Computed values

According to PBE, BaCa2F6 [Immm] has a θD from the mean sound velocity of 350.2 K.
At the r²SCAN level, a (100)-oriented LaBC surface [I4mm] (film thickness 9.9 Å) shows a mean nearest-neighbour (NN) spacing of 1.804 Å, a slab thickness between the outermost nuclei of 7.702 Å and a shortest interatomic contact of 1.386 Å.
According to PBE, a (001)-oriented film of MgAg2 (t_film ≈ 10 Å, surface ∥ parent {0001}_hex, Al replacing the outermost Ag) has a vacuum work function of 4.2 eV.
At the PET-OMat-S (machine-learned potential) level, the (001) surface of B20 CoSi [P213] (6.6 Å film) shows a γ_surf of 1.9 J/m2.
According to PBEsol, a Bi dopant on a Sn site (site 1 of 2) in Sn2Si4CGe5 [P1] (substituted fraction x = 1/4) has a mean density of states in a window of roughly ±0.4 eV centred on EF of 0.164 states/eV per atom.
According to PBE, neutral B in an interstitial position in TaP2 (tantalum diphosphide) [I4/mmm] (P-rich limit, 27-atom supercell) has a formation energy of 2.8 eV.
According to PBEsol, CdAsP [I212121] has a cell volume per atom of 23 Å3/atom.
According to PBEsol, a Si dopant on a Ga site (next to 1 As and 3 Sb) in Ga2Al3As4Sb [Cm] (substituted fraction x = 1/6) (remark: doubtful) has an energy of substitution of 1.1 eV.
According to MACE-MPA-0 (machine-learned potential), a (110)-oriented MnCoSn2 surface [Fm-3m] (film thickness 4.4 Å) (remark: not the ground state) has a γ_surf of 0.5 J/m2.
At the PBEsol level, AgNaTiO3 [C2/c] shows a hole effective mass (harmonic mean over directions) of 1.815 m_0.
According to PBE, HfNiSi [I-4m2] (at a (001) biaxial strain of -0.75%, indices referred to the ordered structure's axes) has a lattice parameter a of 4.059 Å and a cell length c of 5.816 Å.
Measurements on BN (P-6m2) find an optical gap of 6.04 eV (deep-UV cryogenic micro-photoluminescence of the exciton). According to rVV10, BN (boron nitride) [P-6m2] has a theoretical Eg of 4.3 eV.
According to PET-OMAD-S+D3(BJ) (machine-learned potential), Li9Bi2Sb [Immm] has an isotropic aggregate VS of 2.249 km s⁻¹ and a θD from the mean sound velocity of 291.2 K.
According to PET-MAD-S 1.6 (machine-learned potential), Cs3KF4 [Pm-3m] has a θD from the mean sound velocity of 191.3 K.
According to r²SCAN, LaCe2Ir9 [R3m] has a cell volume per atom of 18 Å3/atom.
At the PET-OMat-S (machine-learned potential) level, CdGeN2 (cadmium germanium nitride) [P3m1] shows a formation energy from the elements of 0.3 eV per atom.
According to PET-MAD-S 1.6 (machine-learned potential), a (100)-oriented monoclinic AlGaO3 surface [C2/m] (film thickness 11.8 Å) has a γ_surf of 0.6 J/m2.
At the PW91 level, neutral B in an interstitial position in Ba2Pd7Hg3O14 [C2/m] (supercell of 26 atoms) shows a mean density of states in a window of roughly ±0.4 eV centred on EF of 0.279 states/eV per atom.
At the PBEsol level, an Au dopant on a Zn site in MgZnGeO4 [Imma] (substituted fraction x = 1/4) (remark: doubtful: it includes the strain energy of another functional's geometry) shows an energy of substitution of 4.8 eV.
Measurements on YRh5 (P6/mmm) find a volume of 16.38 Å³/atom (diffraction). At the PBE level, YRh5 [P6/mmm] shows a cell volume per atom of 17 Å3/atom.
At the PBE+D3(BJ) level, a sheet of BiSb3S3Te3 [Cm] (2 layers) (remark: doubtful) shows an ionization energy of 5.8 eV.
At the HSE06@PBE level, a 2D slab of HfZr3Se8 [P-3m1] (N = 2 layers) shows a theoretical Eg of 1.1 eV.
According to PBEsol, PbBi [P21/m] has a shortest interatomic contact of 3.189 Å.
At the LDA level, a Cd dopant on an In site in ZnInAlO4 [Imma] (substituted fraction x = 1/4) (remark: doubtful: it includes the strain energy of another functional's geometry) shows an energy of substitution of 3.0 eV.